According to SevenNet-0 (machine-learned potential), Zn3S2Te in I-4m2 (-1.5% biaxial strain in the (001) plane) (remark: without LO-TO splitting) has a highest zone-center phonon frequency of 277 cm⁻¹.
According to DFT (PBEsol), epsilon-FeSi in P213 (-1% biaxial strain in the (111) plane) has a volume of 11 Å³ per atom.
At the DFT (PBEsol) level, InGaO3 in C2/m (at 16 GPa) shows a mean electron effective mass of 0.21 electron masses.
At the HSE06@PBE level, the cesium tin sulfide Cs₄SnS₄ in P4̄3m (uniaxially strained by +1.5% along [110], zero transverse strain) shows a calculated smallest direct gap of 3.160 eV.
According to DFT-LDA, Ba2AlNbO6 in P4/mmm has a hole mass (harmonic mean over directions) of 1.411 m_e.
According to DFT (PBEsol), ordered In₀.₄Al₀.₆P in Imm2 (+2% (100) biaxial strain, out-of-plane dimension fixed) (remark: without LO-TO splitting) has a highest zone-center phonon frequency of 415 cm⁻¹.
According to DFT (PBE), the cobalt nickel silicide Co₄NiSi₁₀ in R3̄m has a lattice constant a of 3.793 Å, a lattice constant c of 46.54 Å, a density of 4.943 g/cm³, a mean distance to the nearest neighbour of 2.305 Å, a shortest distance from Si to its first shell of neighbours of 2.282 Å and a longest distance from Si to its first shell of neighbours of 2.693 Å.
At the vdW-DF level, Cu₃Sr₂O₄Br₂ in I4/mmm (+1% axial strain in the [001] direction) shows a density of states within about 0.4 eV of the Fermi level of 0.305 states/eV per atom and a largest spin moment on one atom of 0.000 μB.
According to TPSS, W2MoO9 in P4/mmm has a calculated band gap of 0.0 eV.
According to DFT-LDA, the indium manganese oxide InMnO₃ in P6₃/mmc (-0.8% (0001) biaxial strain) (remark: not the ground state) has a net magnetic moment of 0.8 μB per atom.
According to PET-MAD-S 1.6 (machine-learned potential), a sheet of GeC (+1.6% uniaxial strain along a shortest lattice vector, other dimensions held) has a lowest optical phonon at the zone centre (negative if imaginary) of 273.4 cm⁻¹.
According to AM05, ordered Cd₀.₅Hg₀.₅S in Cm (-1% axial strain in the [100] direction) has a hole mass (harmonic mean over directions) of 0.196 m_e, an energy relative to the unstrained cell of 0.371 meV/atom and a uniaxial stress, positive in tension of -0.460 GPa.
At the DFT (PBEsol) level, the tungsten manganese cobalt phosphide WMnCo₂P₂ in Pmn2₁ (+2% (100) biaxial strain) shows a longest distance from Co to its first shell of neighbours of 2.297 Å and a strain normal to the (100) plane of -2.286 %.
At the DFT (r2SCAN) level, In4GaBN6 in Cm shows a calculated band gap of 0.9 eV.
At the PBE+U level, the lithium tin nickel oxide Li₅Sn₂Ni₅O₁₂ in C2 shows a lattice constant a of 5.211 Å, a lattice constant b of 9.053 Å, a lattice constant c of 9.952 Å and a β of the conventional cell of 100.6 °.
According to MACE-MPA-0 (machine-learned potential), intermetallic CoPd in P6̄m2 (-1.5% axial strain in the [0001] direction) (remark: without LO-TO splitting) has a highest zone-center phonon frequency of 240 cm⁻¹.
According to DFT (PBE), 6H-zinc sulfide has a lowest optical phonon at the zone centre (negative if imaginary) of 41.97 cm⁻¹, a mean electronic relative permittivity of 5.927, a long-wavelength refractive index (mean over directions) of 2.435 and a birefringence (extraordinary less ordinary index) of 0.008. Experimentally, ZnS (phase not stated) has an electronic permittivity of 5.1 (from n squared) and a refractive index of 2.35 (visible to near-IR). Experimentally, ZnS (wurtzite, P63mc) has a size of the birefringence of 0.004 (single crystal, at 1400 nm).
According to PET-OMat-S (machine-learned potential), intermetallic TiTaNbCo₉ in Amm2 (uniaxially strained by -4.5% along [001], zero transverse strain) has an energy relative to the unstrained cell of 33.08 meV/atom and a uniaxial stress, positive in tension of -21.20 GPa.
According to DFT (PBEsol), Ni₂NBr in P3m1 (20 GPa) has a change in volume of -12.05 %.
At the DFT-LDA level, the tungsten molybdenum nitride W₂MoN₃ in Immm shows a density of states within about 0.2 eV of the Fermi level of 0.563 states/eV per atom.
According to PET-OMat-S (machine-learned potential), the nickel tin antimonide Ni₃Sn₂Sb₂ in C2/m (+1% (001) biaxial strain) has an energy relative to the unstrained cell of 1.415 meV/atom and a mean in-plane stress, positive in tension of 1.238 GPa.
According to DFT (PBE), an atomically thin sheet of hafnium tin sulfide HfSnS₄ has an electron affinity of 6.2 eV.
According to PBE+D3, ordered ZnS₀.₅Se₀.₅ in P4̄m2 (remark: doubtful: it includes the strain energy of another functional's geometry) has an energy relative to the P3m1 structure of -3.35 meV/atom.
At the DFT (PBEsol) level, alpha-mercury in R3̄m (remark: doubtful: the cell is unstable against strain in DFT) shows an elastic constant C11 of 30.21 GPa, an elastic constant C12 of 35.58 GPa, an elastic constant C13 of 32.06 GPa, an elastic constant C33 of 34.99 GPa and an elastic constant C44 of -3.51 GPa. As measured, it has a C11 of 36 GPa (rhombohedral, single crystal, 83 K), a C12 of 28.9 GPa (rhombohedral, single crystal, 83 K), a C13 of 30.3 GPa (rhombohedral, single crystal, 83 K), a C33 of 50.5 GPa (rhombohedral, single crystal, 83 K, adiabatic) and a C44 of 12.9 GPa (trigonal, single crystal, solid mercury).
According to DFT (PBE), the vanadium iron cobalt germanide VFeCoGe in F4̄3m has a volume of 12 Å³ per atom.
According to GW (G₀W₀@PBE), rock-salt strontium sulfide in Fm3̄m has a calculated smallest direct gap of 4.474 eV. In experiments on SrS (Fm-3m), the smallest direct gap is 4.83 eV (NaCl type, single crystal, 2 K, direct gap at X point).
According to DFT (r2SCAN), ordered Hf₀.₂₅Zr₀.₇₅O₂ in C222 (remark: doubtful) has a hole mass (harmonic mean over directions) of 1.173 m_e.
At the MACE-MPA-0 (machine-learned potential) level, CaCO₃ (calcium carbonate) in P321 shows a formation energy of -2.5 eV per atom. In the lab, CaCO3 (trigonal, R-3c) shows a formation enthalpy of -1207 kJ/mol.
At the DFT (PBE) level, GaTlPAs in Pmm2 (+1.5% (001) biaxial strain) shows an energy relative to the unstrained cell of 2.939 meV/atom and a mean in-plane stress, positive in tension of 1.190 GPa.
According to DFT (PBEsol), ordered Ga₀.₂₅Al₀.₇₅N in Pm has a mean electron effective mass of 0.27 electron masses.
According to vdW-DF-cx, the lithium lanthanum gold oxide LiLa₄AuO₈ in Cmmm has a calculated smallest direct gap of 1.616 eV.
According to HSE06@PBE, PbBr₂ (lead bromide) in P4₂/mnm (-1% (001) biaxial strain) has a calculated smallest direct gap of 3.343 eV. As measured, unstrained PbBr2 (Pnma) has a band gap of 4.1 eV (8 K, two-photon excitation spectroscopy).